DFT results

At the r2SCAN level, the (312) facet of HgTh2 (I4/mcm, no. 140) shows a work function of 3.43 eV. At the DD-r²SCANH level, AgHoTeS (P3m1, no. 156) (remark: 4f levels left out) shows a computed band gap of 2.32 eV. At the r²SCAN+rVV10 level, Bi3In3La2 (Pmmm, no. 47) shows a density of 8.98 g/cm³, an energy above competing phases of 24 meV/atom, a cohesive energy of 3.64 eV/atom and a states at Fermi level of 0.45 per eV per atom. According to HSE06, SnTi4O10 (P-1, no. 2) has a computed least direct gap of 3.45 eV. According to the study of a defect (r²SCAN, against HSE06's band edges), substitutional P on the S site in ordered Mg0.25Zn0.75S (P-43m, no. 215) has a defect's formation energy in mid-gap, under the growth that favours it of 1.02 eV. At the r2SCAN level, Mn2K3O8 (R-3m, no. 166) shows a density of 2.95 g/cm³, an energy above competing phases of -18 meV/atom, a cohesive energy of 4.17 eV/atom and a states at Fermi level of 0.49 per eV per atom. According to r2SCAN, the (021) facet of Zn2Rh2B (Cmcm, no. 63) has a surface energy of 1.50 J/m². According to r2SCAN, CaCu5-type Cu5Y has a volume of 14.5 Å³ per atom. Measurements on it find a volume of 14.81 Å³/atom (diffraction). According to r²SCAN+rVV10, hexacelsian (barium aluminum silicate) (P-3, no. 147) has a density of 3.31 g/cm³, an energy above competing phases of 7 meV/atom and a cohesive energy of 6.54 eV/atom. Measurements on BaAl2Si2O8 (hexagonal celsian) find a density of 3.303 g/cm³ (synthetic, 96 mol% celsian). At the r²SCAN+rVV10 level, WBiBaKO6 (F-43m, no. 216) shows a formation energy of -2.34 eV per atom. At the r2SCAN level, AgNb2Se4 (P3m1) shows a net magnetic moment of 0.00 μB per atom. At the r2SCAN level, BeZnSi2N4 (I-4, no. 82) shows a density-of-states mass of the electrons of 0.46 mₑ, a density-of-states mass of the holes of 5.28 mₑ, an electrons' least distance to the next band, among the states near their edge of 0.96 eV, an electron mass in the lightest direction of 0.37 mₑ, an electron mass in the heaviest direction of 0.70 mₑ and a distance from the electrons' edge to the other spin's of 0.00 eV. At the r2SCAN level, CrSc7B16 (P6/mmm, no. 191) shows a volume of 9.7 Å³ per atom. According to LDA, Sc3MgC (Pm-3m) has a volume of 18.5 Å³ per atom. At the HSE06 level, CoBa3O5 (I4/mcm, no. 140) shows a computed band gap of 2.06 eV. At the r2SCAN level, MgNi3C (Pm-3m) (remark: the magnetic order is undecided) shows a net magnetic moment of 0.11 μB per atom.